When orthorhombic Ba2ScBiNb2O9 (space group Cmmm) is calculated with revTPSS (remark: doubtful: it includes the strain energy of another functional's geometry), the heat of formation is -2.6 eV/atom.
When monoclinic Ni3PdPt4Sn4 (space group Cm) is calculated with r2SCAN, the heat of formation is -0.3 eV/atom.
When tetragonal Y2PtZn (space group P4/mmm) is calculated with r2SCAN+rVV10, the heat of formation is -0.9 eV/atom.
We ran PET-OMat-S (machine-learned potential) on orthorhombic Ir4SiGe (space group Pmn2_1) and found that its heat of formation is -0.3 eV/atom.
When trigonal VSn4S10 (space group P-3m1) is calculated with BEEF-vdW (remark: doubtful: it includes the strain energy of another functional's geometry), the heat of formation is -0.5 eV/atom.
We ran PBEsol on tetragonal Cd5S4Se (space group I4/m) and found that its heat of formation is -0.5 eV/atom.
We ran r2SCAN on Ag2ZnSnSTe3 (space group Cm) and found that its heat of formation is -0.3 eV/atom.
We ran r2SCAN+rVV10 on orthorhombic SnAsSe (space group Pnna) and found that its heat of formation is -0.2 eV/atom.
When orthorhombic BrI (space group Cmcm) (input structure: Cmcm, No. 63) is calculated with rev-vdW-DF2, the heat of formation is -0.4 eV/atom. Experimentally, BrI (Cmc21) has a formation enthalpy of -10.5 kJ/mol (298 K).
When D019 trititanium aluminide is calculated with LDA (remark: doubtful: it includes the strain energy of another functional's geometry), the heat of formation is -0.3 eV/atom. Experimentally, it has a formation enthalpy of -100 kJ/mol.
When tetragonal HfZr2Ag (space group P4/mmm) is calculated with r2SCAN, the heat of formation is -0.1 eV/atom.
We ran AM05 on monoclinic V2Re2C3 (space group C2/m) (remark: doubtful: it includes the strain energy of another functional's geometry) and found that its heat of formation is -0.1 eV/atom.